Na$_2$O$_3$Sr$_2$ (R-3m, No. 166)
functional: DFT-HSE06
theoretical E$_g$ (direct): 4.60 eV

KCd(CO3)F (P-6)
functional: DFT-r2SCAN
theoretical E$_g$ (direct): 4.30 eV
measured: KCd(CO3)F (P-6m2): optical gap = 5.46 eV (powder, UV-vis diffuse reflectance)

NaPSn (P6$_3$mc, No. 186)
functional: DFT-HSE06
theoretical E$_g$ (direct): 1.72 eV

NaRbTe$_2$Zn (Cmc2$_1$, No. 36)
functional: DFT-HSE06
theoretical E$_g$ (direct): 2.45 eV